Calculated properties

crystal, symmetry, case, theory, remark, result, experiment
orthorhombic Ba2In2O5, -, -, DD-PBE0, -, theoretical largest energy gap near the Fermi level 2.733 eV; theoretical energy of the lowest unoccupied state relative to the highest occupied state 2.733 eV, "optical gap 2.94 eV (at an unstated temperature, by diffuse reflectance spectroscopy, on a polycrystal)"
Sc2O2ClBr, Pmm2, "2D form, 3L", N12, -, hole conductivity effective mass (directional harmonic mean) 1.223 m₀, -
Ba2SnTe3, P-3m1, -, TPSS, -, theoretical largest energy gap near the Fermi level 1.469 eV; theoretical energy of the lowest unoccupied state relative to the highest occupied state 1.469 eV, -
C3NH5Br, P-1, "2D form, 1-layer slab", HSE06+D3, -, theoretical minimum vertical band gap 5.016 eV, -
double perovskite La2NiTiO6, -, -, optPBE-vdW, doubtful: it includes the strain energy of another functional's geometry, ΔEf -3.11 eV/atom, -
Ti3W, Cmcm, "neutral vacancy on the Ti sublattice (14-fold site), W-rich limit, 32-atom supercell", hybrid DFT (HSE06), doubtful: it includes the strain energy of another functional's geometry, defect formation energy 1.96 eV, -
NaCdAs, Pnma, "(001) surface, 12.0 Å film", DFT (PBEsol), -, surface energy 0.51 J/m2, -
CaAg2Sn, Pmmn, "(001) surface, 10.6 Å film", DFT (r2SCAN), -, surface energy 0.68 J/m2, -
TaW3SSe7, Pm, "neutral vacancy on the Se sublattice (site 1 of 7), 24-atom supercell", r2SCAN+rVV10, -, DOS within ~0.4 eV of EF 0.315 states/eV per atom, -
CaMnF6, C2/m, "(100) surface, 3.9 Å film", HSEsol, doubtful: it includes the strain energy of another functional's geometry, surface energy 0.38 J/m2, -
ScHf2Zr4Ti, P4/mmm, "neutral Ti interstitial, 32-atom cell, from the pure elements", r2SCAN+SOC, doubtful: it includes the strain energy of another functional's geometry, defect formation energy 2.09 eV, -
La2Zr3Zn2 (11-20), R3m, 10.2 Å slab, DFT (PBEsol), -, WF 3.24 eV, -
Pt4S3Se5, -, sheet, DFT (PBEsol), doubtful, E_vac − E_VBM 5.63 eV, -
Ga6N2P3As, P3m1, "neutral vacancy on the P sublattice (site 1 of 3), 36-atom supercell", DFT (PBEsol), doubtful, net magnetic moment of the simulation cell (spin only) 0.242 μ_B; largest on-site spin moment 0.036 μ_B, -
TiGa2 (001), I4_1/amd, 6.0 Å slab, hybrid DFT (HSE06), -, theoretical Eg 0.00 eV, -
ZrTiPdIn, P4mm, -, DFT (r2SCAN), -, a 3.053 Å; cell length c 7.993 Å; crystallographic density Dx 8.030 g/cc; avg. NN distance rNN 2.837 Å; shortest interatomic distance 2.700 Å, -